Q: What does r2SCAN give for CuVBr2F (P2/m)?
A: The net magnetization is 0.00 μB/atom.

Q: What does PBEsol give for hexagonal FeTe (P63/mmc) (-0.5% uniaxial strain along [0001])?
A: The net magnetization is 0.75 μB/atom.

Q: What does r2SCAN+rVV10 give for MnCrB8 (C2/m)?
A: The net magnetization is 0.07 μB/atom.

Task: estimate the r2SCAN result for Cr2Te3 (P-31c).
Answer: net magnetization 1.21 μB/atom
Measurements on it find a net moment of 0.8 μB/atom (from magnetisation measurements).